Crystal, Space group, Case, Functional, Volume [A^3/atom], experiment
Ag1 Ba1 Bi1 Sr1, F-43m, "biaxial ε_∥ = +3%, (111) plane", AM05, 35.1, -
Fe1 Ga1 Ir1 Ti1, F-43m, -, vdW-DF-C09, 13.2, -
molybdenum diarsenide (MoAs₂), Fd-3m, -, PBEsol, 51.5, MoAs2 (C2): volume = 16.77 Å³/atom (diffraction)
Nb3Hg, Pm-3n, -, HSE06, 18.2, -
Mg4 Ni1 Rh1, Cmmm, -, HISS, 16.8, -
In1 Ni2 Sc1, Immm, -, r2SCAN, 15.0, -
Ag3 Al1 In2 Te6, C2, -, r2SCAN, 32.9, -
ordered Ga₀.₇₅Al₀.₂₅N, R3m, -, vdW-DF-cx, 11.4, -